Calculated properties

| Crystal | Symmetry | Case | Theory | Calculated energy band gap [eV] | measured |
|---|---|---|---|---|---|
| AgCd$_{4}$Al(BF$_{4}$)$_{4}$F$_{12}$ | P$\bar{1}$, no. 2 | - | HSE06 | 1.89 | - |
| Sr$_{3}$Cd$_{2}$As$_{2}$Se$_{2}$ | R$\bar{3}$m, no. 166 | - | r2SCANh | 1.66 | - |
| Zr$_{2}$Ni$_{2}$Cu$_{5}$ | C2/m, no. 12 | - | r2SCAN | 0.00 | - |
| NaSb$_{3}$O$_{8}$ | P2$_{1}$/c, no. 14 | - | HSE06 | 2.73 | - |
| HgZnGa$_{3}$As$_{3}$Se$_{2}$ | P1, no. 1 | - | r2SCAN+rVV10 | 0.84 | - |
| calcium ferrite-type NaScTiO$_{4}$ | - | - | HSE06 | 4.24 | - |
| Co$_{4}$Ni$_{3}$Sn$_{7}$ | P6/mmm, no. 191 | - | r2SCAN | 0.00 | - |
| Ba2Gd3Bi3TeO13 | C2/m | - | HSE06 | 2.32 | - |
| HgZnSn$_{2}$P$_{4}$ | I$\bar{4}$, no. 82 | - | HSE06 | 1.09 | - |
| CaAgReO5 | P4/nmm | - | HSE06 | 2.65 | - |
| YSe$_{2}$ | Immm, no. 71 | - | r2SCAN | 0.54 | - |
| Ag$_{2}$ZrSiO$_{5}$ | Pnna, no. 52 | - | HSE06 | 2.64 | - |
| NiAlF7 | P21 | - | HSE06 | 2.24 | - |
| BaCdTiTe$_{4}$ | Ama2, no. 40 | - | HSE06 | 2.13 | - |
| Ca$_{2}$TeSe | R$\bar{3}$m, no. 166 | - | HSE06 | 2.31 | - |
| SrTaO$_{2}$N | Cmcm, no. 63 | - | HSE06 | 1.96 | SrTaO2N (alloy, I4/mcm): band gap 2.16 eV (diffuse reflectance) |
| MgB$_{12}$H$_{12}$ | R$\bar{3}$, no. 148 | start: r²SCAN | GW (G0W0 from r2SCAN) | 7.56 | - |
| La$_{8}$Cr$_{3}$TiRu$_{4}$O$_{24}$ | P$\bar{1}$, no. 2 | - | r2SCAN | 0.00 | - |
| ZnRe2N4 | Imm2 | - | HSE06 | 0.71 | - |
| BaCa7Mn15BeP16 | Cm | - | HSE06 | 1.09 | - |
| BiP$_{9}$ | P2$_{1}$/c, no. 14 | - | HSE06 | 2.13 | - |
| LaNiSn | Pnma, no. 62 | - | r2SCAN | 0.00 | band gap 0 eV (a metal, no gap) |
| K$_{3}$Cu$_{3}$P$_{2}$ | R$\bar{3}$m, no. 166 | - | HSE06 | 2.09 | - |
| (H$_{3}$O)Cd(HCl)BrClF | C2/m, no. 12 | - | HSE06 | 4.06 | - |